DFT results

When L12 TaIr3 is calculated with vdW-DF-C09, the calculated energy gap is 0.00 eV. When SrNbO3 (P4/mbm) (+0.8% uniaxial strain along [001]) is calculated with DFT (LDA), the volume is 12.6 A^3/atom. When unstrained SrNbO3 (Pnma) is measured, the volume is 13.07 Å³/atom (diffraction). When LiNbO2 (P63/mmc) is calculated with DFT-PBEsol, the harmonic mean of the directional hole effective masses is 0.635 mₑ. When SnSb (P6/mmm, #191) is calculated with DFT-r2SCAN, the wavenumber of the lowest-lying optical phonon at the Brillouin zone centre (negative if imaginary) is 32.00 cm⁻¹.